Computed values

Task: estimate the SevenNet-0 (machine-learned potential) result for ordered Ta0.5Nb0.5N [P3m1].
Answer: min. optical phonon freq. at Γ (imag. as negative) 66.21 cm-1

Q: What does PET-OMAD-S (machine-learned potential) give for magnesium tin nitride [R3m] (at 5 gigapascals)?
A: The min. optical phonon freq. at Γ (imag. as negative) is 119.4 cm-1.

Q: What does SevenNet-l3i5 (machine-learned potential) give for Ge2ZrTiO6 [Pmm2]?
A: The min. optical phonon freq. at Γ (imag. as negative) is -189.8 cm-1.

Task: estimate the SevenNet-l3i5 (machine-learned potential) result for zinc germanium nitride [R3m] (under +0.75% shear between [11-20] and [1-100]).
Answer: min. optical phonon freq. at Γ (imag. as negative) 121.0 cm-1

Q: What does r2SCAN meta-GGA give for Rb5CuSe3 [P-62m] (+1% biaxial strain in the (11-20) plane)?
A: The min. optical phonon freq. at Γ (imag. as negative) is 17.89 cm-1.

Task: estimate the PET-MAD-S 1.6 (machine-learned potential) result for ordered Mg0.5Hg0.5S [R3m] (+3% biaxial strain in (0001), no Poisson relaxation).
Answer: min. optical phonon freq. at Γ (imag. as negative) 50.13 cm-1

Q: What does DFT (PBEsol) give for α-silicon nitride (-2.4% biaxial strain in (0001), no Poisson relaxation)?
A: The min. optical phonon freq. at Γ (imag. as negative) is 183.5 cm-1 and the direction-averaged optical dielectric constant is 4.287.
As measured, unstrained Si3N4 (P63/m) has an electronic permittivity of 4.

Task: estimate the DFT (PBEsol) result for hcp palladium [P6_3/mmc] (-2% isotropic strain within the (10-10) plane).
Answer: min. optical phonon freq. at Γ (imag. as negative) 69.07 cm-1

Task: estimate the DFT (PBEsol) result for hcp rhenium [P6_3/mmc].
Answer: min. optical phonon freq. at Γ (imag. as negative) 85.66 cm-1

Task: estimate the DFT (PBE) result for ZrN [P63/mmc] (+2.25% biaxial strain in the (10-10) plane, other dimensions held).
Answer: min. optical phonon freq. at Γ (imag. as negative) 148.1 cm-1

Q: What does MACE-MPA-0 (machine-learned potential) give for Cd7Sn [P4/mmm]?
A: The min. optical phonon freq. at Γ (imag. as negative) is 15.82 cm-1.

Q: What does rigid-ion Morse (force field) give for ordered BaZr0.5Ti0.5O3 [P4/mmm]?
A: The min. optical phonon freq. at Γ (imag. as negative) is 104.3 cm-1.

Q: What does DFT (PBE) give for CdSe3Zn2 [P3m1] (+1.5% [11-20] uniaxial strain, lateral dimensions fixed)?
A: The min. optical phonon freq. at Γ (imag. as negative) is 25.95 cm-1.

Q: What does BLYP give for CaLiNiP2 [I-4m2]?
A: The min. optical phonon freq. at Γ (imag. as negative) is 140.4 cm-1.

Task: estimate the DFT-LDA result for yttrium(III) oxide [R-3c].
Answer: min. optical phonon freq. at Γ (imag. as negative) 160.3 cm-1

Task: estimate the r2SCAN meta-GGA result for Ge2Ir3La [P6/mmm] (uniaxially strained by +3% along [1-100]).
Answer: min. optical phonon freq. at Γ (imag. as negative) 47.92 cm-1

Q: What does DFT-LDA give for 2H-CuInO2 [P63/mmc] (-1.2% biaxial strain in the (0001) plane)?
A: The min. optical phonon freq. at Γ (imag. as negative) is 37.88 cm-1.

Q: What does GFN1-xTB (tight binding) give for C5Si4Ti [P3m1]?
A: The min. optical phonon freq. at Γ (imag. as negative) is 99.71 cm-1.

Q: What does PET-OMat-S (machine-learned potential) give for PbSb2Si [R3m]?
A: The min. optical phonon freq. at Γ (imag. as negative) is 19.85 cm-1.

Q: What does DFT (PBEsol) give for an atomically thin sheet of carbon (in-plane uniaxial ε = -2%, ⊥ shortest lattice translation)?
A: The min. optical phonon freq. at Γ (imag. as negative) is 871.7 cm-1.

Task: estimate the r2SCAN meta-GGA result for 2H-ScCuO2 [P63/mmc] (+1.2% biaxial strain in the (10-10) plane).
Answer: min. optical phonon freq. at Γ (imag. as negative) 60.48 cm-1

Task: estimate the DFT (PBEsol) result for hexagonal close-packed potassium metal.
Answer: min. optical phonon freq. at Γ (imag. as negative) 33.00 cm-1

Task: estimate the r2SCAN meta-GGA result for R8 silicon (-2% isotropic strain within the (0001) plane).
Answer: min. optical phonon freq. at Γ (imag. as negative) 142.8 cm-1

Task: estimate the DFT (PBE) result for K2O6SbTa [Fm-3m].
Answer: min. optical phonon freq. at Γ (imag. as negative) 144.2 cm-1